DFT results

When HfPt3 in Pmmn is calculated with r2SCAN meta-GGA, the volume is 16.2 Å³/atom. In the lab, HfPt3 (P63/mmc) shows a volume of 15.83 Å³/atom (diffraction).
When Sc2UO6 in P4_2/mnm is calculated with r2SCAN meta-GGA, the volume is 12.9 Å³/atom.
When CuHg2BSe4 in I-4 is calculated with HSE06 hybrid DFT, the volume is 22.5 Å³/atom.
When beta-MoSi2 is calculated with r2SCAN meta-GGA, the volume is 13.3 Å³/atom. As measured, MoSi2 (I4/mmm) has a volume of 13.42 Å³/atom (diffraction).
We ran r2SCAN meta-GGA on TaPt in P4/mmm and found that its volume is 16.1 Å³/atom.
When B-Nb2O5 (spin-unpolarized) is calculated with r2SCAN meta-GGA, the volume is 12.1 Å³/atom. In the lab, Nb2O5 (C2/c) shows a volume of 11.91 Å³/atom (diffraction).
When Pd6Ag3Te in P2_1/m is calculated with r2SCAN meta-GGA, the volume is 16.4 Å³/atom.
When AuTaO4 in P-1 is calculated with r²SCAN+U, the volume is 13.1 Å³/atom.
We ran r2SCAN meta-GGA on ScFeCo2 in Fm-3m and found that its volume is 13.3 Å³/atom.
We ran r2SCAN meta-GGA on Ba3Al2Ge3 in Cmcm and found that its volume is 29.0 Å³/atom.
When Ca3Pr2Pb4 in P2_1/c is calculated with r2SCAN meta-GGA, the volume is 31.6 Å³/atom.
When wurtzite-stannite Cu2HgGeS4 is calculated with r2SCAN meta-GGA, the volume is 19.9 Å³/atom. When Cu2HgGeS4 (I-42m) is measured, the volume is 19.84 Å³/atom (diffraction).
When CeTh3O8 in R-3m is calculated with r²SCAN+rVV10, the volume is 14.2 Å³/atom.
We ran r²SCAN+rVV10 on AgCdSb in F-43m and found that its volume is 23.7 Å³/atom.
When MnFeGaO4 in Imma is calculated with r²SCAN+U, the volume is 10.9 Å³/atom.
We ran r2SCAN meta-GGA on LaRh3Sb2 in Pnma and found that its volume is 20.5 Å³/atom.
We ran r²SCAN+U on Fe2GeO5 in P-1 and found that its volume is 11.1 Å³/atom.
When TlSmTe2 in R-3m is calculated with r²SCANh, the volume is 36.0 Å³/atom.
We ran r2SCAN meta-GGA on RbBSe3 in P2_1/c and found that its volume is 27.7 Å³/atom. In the lab, it shows a volume of 26.77 Å³/atom (diffraction).
When Rh4Ge3As in Pm is calculated with r2SCAN meta-GGA, the volume is 15.2 Å³/atom.
When La3BiSe6 in Cmc2_1 is calculated with r2SCAN meta-GGA, the volume is 31.1 Å³/atom.
We ran r2SCAN meta-GGA on Y3HgSe2 in Immm and found that its volume is 25.4 Å³/atom.
We ran r2SCAN meta-GGA on V2Al in Fmmm and found that its volume is 13.9 Å³/atom.
We ran r²SCAN+rVV10 on Mg2TeS in I-42d and found that its volume is 27.4 Å³/atom.